Computed values

1. BaCuPTe4 in I-4: DFT (PBEsol) bulk modulus K 25 GPa
2. Ti5CuNi2 in I4/mmm: r2SCAN meta-GGA density of electronic states g(E) within roughly 0.4 eV on either side of the Fermi level 1.459 states/eV per atom
3. VTi2S2Se4 in P3m1, same cell size and shape as TaTi2S2Se4: HSE06+D3(BJ) density of electronic states g(E) within roughly 0.2 eV on either side of the Fermi level 0.068 states/eV per atom, spin polarization around the Fermi energy 39.97 %, largest local magnetic moment (spin contribution) 1.320 μ_B
4. HfZrFe4 in P-3m1: DFT (PBEsol) lowest zone-center optical phonon frequency (negative if imaginary) 83.08 1/cm
5. La2AlSi in Amm2, -4.5% isotropic strain within the (010) plane: DFT-LDA density of electronic states g(E) within roughly 0.2 eV on either side of the Fermi level 0.754 states/eV per atom
6. W2Ru7Co in P3m1: HSE06 hybrid DFT density of electronic states g(E) within roughly 0.2 eV on either side of the Fermi level 0.609 states/eV per atom, spin polarization around the Fermi energy -1.67 %, largest local magnetic moment (spin contribution) 2.042 μ_B
7. La12PdAuIn4 in P-62m, -1.5% isotropic strain within the (0001) plane: r2SCAN meta-GGA density of electronic states g(E) within roughly 0.4 eV on either side of the Fermi level 1.178 states/eV per atom, mean in-plane normal stress in the tension-positive convention -0.720 GPa
8. SnMo2Se8 in P-3m1: rVV10 mean atomic volume 29.7 Å3/atom
9. NdCN2F in Cmcm: MS1 computed E_gap 1.99 eV
10. β-GaSe in P63/mmc, -1% [0001] uniaxial strain: rev-vdW-DF2 mean atomic volume 24.8 Å3/atom; vs experiment: unstrained GaSe (P63/mmc): volume = 24.13 Å³/atom (diffraction)
11. Te2SeSO8 in Cm, +1% [010] uniaxial strain, lateral dimensions fixed: TASK electron effective mass m* 0.56 m₀
12. RbKAgAs in P21/m: PET-OMat-S (machine-learned potential) bulk modulus K 17 GPa
13. BaSr2Mg3O6 in C2: B3LYP computed E_g (direct) 5.242 eV
14. cubic NiO: DFT-LDA (remark: doubtful) net magnetic moment μ 0.13 Bohr magnetons per atom
15. HfFe4Cu in F-43m: PET-OMat-S (machine-learned potential) polycrystalline shear modulus in the Voigt-Reuss-Hill approximation 81.13 GPa, E_VRH 202.1 GPa, elastic stiffness coefficient c11 226.1 GPa, elastic stiffness coefficient c12 85.52 GPa, elastic stiffness coefficient c44 89.30 GPa, Poisson's ratio (Voigt–Reuss–Hill average) 0.245
16. Ag5Au2SnSb in Imm2: DFT (PBEsol) mean atomic volume 19.2 Å3/atom
17. AgSbGa2S5, ultrathin sheet, strained +2% along both in-plane axes: PBEsol+D3(BJ) (remark: doubtful: the k-mesh, or the interpolation on it, may be too coarse) vacuum work function 3.96 eV
18. NaAu3ZrTe4 in Ima2: WC (remark: doubtful: it includes the strain energy of another functional's geometry) total-energy difference E − E(ordered P-43m) 72.19 meV/atom
19. YLuO3 in Pnma, +3% isotropic strain within the (100) plane: HSE06 hybrid DFT computed E_gap 5.66 eV
20. C7H10NO5P in P-1, P = 2 GPa: optB86b-vdW electron effective mass m* 2.42 m₀
21. BaAl2Ga2O7 in P63/m, P = 3 GPa: DFT (PBEsol) electron effective mass m* 0.36 m₀
22. ZrTi2SeS5 in Cm: r2SCAN+rVV10 density 3.736 g cm⁻³, average nearest-neighbor distance ⟨d_NN⟩ 2.458 Å, a-axis length 6.103 Å, lattice parameter b 10.59 Å, c-axis lattice parameter 5.860 Å, conventional unit cell angle β 90.46 °
23. HfAgF6 in P4/mmm, P4/mmm ordering, 67% unlike pairs: DFT (PBEsol) computed E_gap 0.00 eV
24. Sr2LuNbO6 in C2/m, same cell size and shape as Sr2LaNbO6: WC computed E_g (direct) 3.117 eV
25. SrCa2Tl4O9 in R32: MACE-MPA-0+D3(BJ) (machine-learned potential) lowest zone-center optical phonon frequency (negative if imaginary) -79.58 1/cm
26. Ag2HgGeS2Te2 in C2: r2SCAN meta-GGA mean atomic volume 27.5 Å3/atom
27. In4Ga2P5As in P3m1: TM orientationally averaged effective hole mass (harmonic average) 0.167 m₀
28. V2MoGe2 in P4/mbm, biaxially strained by +2% in the (110) plane, cell otherwise fixed: r2SCAN meta-GGA density of electronic states g(E) within roughly 0.2 eV on either side of the Fermi level 0.836 states/eV per atom, strain energy 14.33 meV/atom, mean in-plane normal stress in the tension-positive convention 7.633 GPa
29. antifluorite Mg2C, +1% [111] uniaxial strain: SCAN+rVV10 computed E_g (direct) 1.898 eV
30. Sc2Al3InN6 in P1: PET-OMAD-S (machine-learned potential) lowest zone-center optical phonon frequency (negative if imaginary) 130.5 1/cm
31. orthorhombic tridymite (SiO2) in C2221, +1.6% isotropic strain within the (010) plane: r2SCAN meta-GGA mean atomic volume 15.4 Å3/atom; vs experiment: unstrained SiO2 (C2221): volume = 15.08 Å³/atom (diffraction)
32. MoAu3Ni in C2/c: PET-OMat-S (machine-learned potential) lowest zone-center optical phonon frequency (negative if imaginary) -33.86 1/cm